Q: What does PBE give for GeN8Si5 (#6) (biaxially strained by +1.5% in the (001) plane, cell otherwise fixed)?
A: The conduction-band effective mass is 0.44 m_e.

Task: estimate the PBE result for Ga4AlAs5 (R3m) (on the lattice of Ga4AlP5).
Answer: computed direct band gap 1.249 eV
Experiment gives Al0.2Ga0.8As (alloy, F-43m) a band gap of 1.7 eV (film, host layers of quantum well solar cell).

Task: estimate the PBE0@PBE result for SnGeN2 (Ima2) (-1.5% biaxial strain in the (001) plane).
Answer: computed direct band gap 2.696 eV

Q: What does PBEsol give for KOs2S6 (#227)?
A: The volume per atom is 23.1 Å³ per atom.

Q: What does LAK give for CoIrNbRu (#47)?
A: The volume per atom is 14.4 Å³ per atom.

Q: What does PBE give for AuInSeTe (P3m1)?
A: The volume per atom is 31.7 Å³ per atom.

Task: estimate the GFN1-xTB (tight binding) result for CN4Ti5 (#87).
Answer: volume per atom 9.3 Å³ per atom

Q: What does PBE give for hcp Mg (P63/mmc)?
A: The volume per atom is 22.9 Å³ per atom.
Measurements on it find a volume of 23.79 Å³/atom (diffraction).

Task: estimate the PBE+D3(BJ) result for Ga4SSe3 (#187).
Answer: computed E_g 0.78 eV

Task: estimate the LDA result for F2Sn (#136).
Answer: relative energy E_rel (reference: P41212 structure) 112.9 meV/atom

Task: estimate the PBE result for EuGe2Pd2 (#129) (biaxially strained by +1.5% in the (110) plane, cell otherwise fixed).
Answer: net spin moment 1.38 μB/atom

Q: What does MACE-MPA-0 (machine-learned potential) give for TaTiPd2Si4 (Pm) (at 2.5 GPa)?
A: The volume per atom is 14.6 Å³ per atom.